Formula, Space group, Case, Theory, Remark, Result, experimental value
orthorhombic TiCoPtCu, "Pmmm, #47", "substitutional Cd on the Cu site, substituted fraction x = 1/8", DFT (r2SCAN), -, DOS near EF (about ±0.4 eV) 0.515 states/eV per atom, -
monoclinic Zn25Cd2, "Cm, #8", pair in the far arrangement, HSEsol, "doubtful: the cells may differ in a second way, such as a distortion that only some of them made, so their differences needn't come from the stated change", DOS near EF (about ±0.4 eV) 0.186 states/eV per atom, -
SrMg6In6, C2/m, "neutral Mg vacancy (site 3 of 3), 26-atom cell", DFT (r2SCAN), -, DOS near EF (about ±0.4 eV) 0.398 states/eV per atom, -
tetragonal Zr4AuAs, "P4/mcc, #124", -, hybrid DFT (HSE06), -, DOS near EF (about ±0.4 eV) 0.603 states/eV per atom, -
orthorhombic MgHf2In3, "Cmmm, #65", "substitutional Al on the Mg site, substituted fraction x = 1/6", hybrid DFT (HSE06), -, DOS near EF (about ±0.4 eV) 0.315 states/eV per atom, -
Ti2ZnSn, P4/mmm, -, HSEsol, -, DOS near EF (about ±0.4 eV) 0.519 states/eV per atom, -
MoVS3Se, P3m1, "Bi substituting for V (next to 6 S), 1 in 6", HSE06+D3(BJ), -, DOS near EF (about ±0.4 eV) 0.066 states/eV per atom; degree of spin polarisation around EF 20.36 %; total spin moment per cell 4.938 μ_B; maximum spin magnetic moment on a single atom 1.071 μ_B, -
cubic Pa3As4, "I-43d, #220", "substitutional P on the As site, substituted fraction x = 1/16", DFT (r2SCAN), -, DOS near EF (about ±0.4 eV) 1.652 states/eV per atom, -
tetragonal Ba2MgAg7, "P-4m2, #115", -, r2SCAN+SOC, -, DOS near EF (about ±0.4 eV) 0.392 states/eV per atom, -
monoclinic MoAl4, "Cm, #8", "substitutional Pt on the Mo site (10-fold site), substituted fraction x = 1/6", HSEsol, -, DOS near EF (about ±0.4 eV) 0.216 states/eV per atom, -
Ti3Te, P1, -, DFT-PBEsol, doubtful: it relaxed to a cell whose proportions differ from the given one's by over 8%, DOS near EF (about ±0.4 eV) 0.907 states/eV per atom, -
cubic SrCuGe, "P2_13, #198", "substitutional Au on the Cu site, substituted fraction x = 1/8", DFT-PBEsol, "doubtful: the average over energy may be far from the value at the Fermi level itself, and can even change the other way", DOS near EF (about ±0.4 eV) 0.468 states/eV per atom, -
orthorhombic YZr3N4, "Cmmm, #65", "neutral N-site vacancy (next to 2 Y and 4 Zr), calculated in a cell of 32 atoms", hybrid DFT (HSE06), -, DOS near EF (about ±0.4 eV) 0.251 states/eV per atom, -
Heusler NbCo2Al, Fm-3m, -, DFT-PBEsol, -, DOS near EF (about ±0.4 eV) 0.524 states/eV per atom; degree of spin polarisation around EF 9.79 %; maximum spin magnetic moment on a single atom 1.009 μ_B, ordered moment 0.67 μB (for Co)
monoclinic Hf3Zr2C2N3, "Cm, #8", "neutral Zr-site vacancy (next to 3 C and 3 N), calculated in a cell of 30 atoms", DFT-PBEsol, -, DOS near EF (about ±0.4 eV) 0.211 states/eV per atom, -
orthorhombic SrAl, "Cmcm, #63", "neutral Al antisite on the Sr site, calculated in a cell of 32 atoms", hybrid DFT (HSE06), -, DOS near EF (about ±0.4 eV) 0.513 states/eV per atom, -
monoclinic Pd3Au8, "C2/m, #12", "neutral Au-site vacancy (site 1 of 4), calculated in a cell of 33 atoms", HSEsol, -, DOS near EF (about ±0.4 eV) 0.231 states/eV per atom, -
hexagonal Y2MnGa3, "P6_3/mmc, #194", "substitutional Cu on the Mn site, 25% Cu-doped", DFT (r2SCAN), -, DOS near EF (about ±0.4 eV) 0.568 states/eV per atom; degree of spin polarisation around EF 2.29 %; total spin moment per cell 9.644 μ_B; maximum spin magnetic moment on a single atom 3.800 μ_B, -
monoclinic HfNb2Si2C5, "Cm, #8", "substitutional Y on the Nb site (site 1 of 2), substituted fraction x = 1/6", HISS, "doubtful: the average over energy may be far from the value at the Fermi level itself, and can even change the other way", DOS near EF (about ±0.4 eV) 0.245 states/eV per atom, -
rhombohedral ZrTiAs2, "R3m, #160", "neutral Ti-site vacancy, calculated in a cell of 28 atoms", DFT-PBEsol, -, DOS near EF (about ±0.4 eV) 0.436 states/eV per atom, -
monoclinic MgMn2Pd5, "C2/m, #12", "substitutional Ag on the Pd site (next to 2 Mg, 4 Mn and 6 Pd), substituted fraction x = 1/20", DFT-PBEsol, doubtful: it relaxed to a cell whose proportions differ from the given one's by over 8%, DOS near EF (about ±0.4 eV) 0.466 states/eV per atom; total spin moment per cell 0.100 μ_B; maximum spin magnetic moment on a single atom 3.723 μ_B, -
cubic MgCu6O8, "Fm-3m, #225", "neutral O-site vacancy, calculated in a cell of 30 atoms", r2SCAN+D3(BJ), -, DOS near EF (about ±0.4 eV) 0.455 states/eV per atom, -
Bi2Te3-type In2Te3, -, -, r2SCAN+rVV10+SOC, -, DOS near EF (about ±0.4 eV) 0.285 states/eV per atom, -
tetragonal TiRh2Si, "I4/mmm, #139", "neutral Rh antisite on the Ti site, calculated in a cell of 32 atoms", r2SCAN+SOC, -, DOS near EF (about ±0.4 eV) 0.434 states/eV per atom, -
trigonal V2W7, "P-3m1, #164", "substitutional Re on the W site (next to 1 V and 7 W), substituted fraction x = 1/28", hybrid DFT (HSE06), -, DOS near EF (about ±0.4 eV) 0.341 states/eV per atom, -
L21 ScCu2Ga, -, "substitutional Hf on the Sc site, substituted fraction x = 1/8", DFT (r2SCAN), -, DOS near EF (about ±0.4 eV) 0.293 states/eV per atom, -
Ba2Ag4SbAs3, C222, "Sn substituting for As (5-fold site), 1 in 9", hybrid DFT (HSE06), -, DOS near EF (about ±0.4 eV) 0.285 states/eV per atom, -
trigonal HfZr3Al2C2, "P3m1, #156", "neutral native Al interstitial, calculated in a cell of 32 atoms", hybrid DFT (HSE06), -, DOS near EF (about ±0.4 eV) 0.255 states/eV per atom, -
trigonal HfZrSe2Te2, "P-3m1, #164", -, r2SCAN+rVV10, -, DOS near EF (about ±0.4 eV) 0.154 states/eV per atom, -
hexagonal CrB2, "P6_3/mmc, #194", "neutral B-site vacancy (site 2 of 3), calculated in a cell of 48 atoms", DFT-PBEsol, -, DOS near EF (about ±0.4 eV) 0.410 states/eV per atom, -
orthorhombic Y2Ni4AlSi3, "C222, #21", -, v2-sregTM, -, DOS near EF (about ±0.4 eV) 0.597 states/eV per atom, -
monoclinic RuCo4Rh4, "Cm, #8", -, TM, -, DOS near EF (about ±0.4 eV) 1.395 states/eV per atom; degree of spin polarisation around EF -10.15 %; maximum spin magnetic moment on a single atom 1.572 μ_B, -